Volume: theory against experiment

### FeZn13 (C2/m)
| source | value | notes |
|---|---|---|
| lab | 14.66 Å³/atom | 293 K, diffraction |
| r²SCAN | 13.94 Å³/atom | calculated |
| PBE | 14.63 Å³/atom | calculated |
| HSE06 | 14.49 Å³/atom | calculated |

### inverse perovskite Nd3InN
| source | value | notes |
|---|---|---|
| lab | 24.70 Å³/atom | diffraction |
| r²SCAN | 25.4 Å³/atom | calculated |
| PBE | 25.61 Å³/atom | calculated |
| r2SCAN+rVV10 | 25.16 Å³/atom | calculated |

### C6H5AsN2S2 (P-1)
| source | value | notes |
|---|---|---|
| lab | 12.93 Å³/atom | 93 K, diffraction |
| r2SCAN+rVV10 | 12.47 Å³/atom | calculated |

### C6H20I4N2O2Pb (P21/c)
| source | value | notes |
|---|---|---|
| lab | 12.84 Å³/atom | 173 K, diffraction |
| r2SCAN+rVV10 | 12.54 Å³/atom | calculated |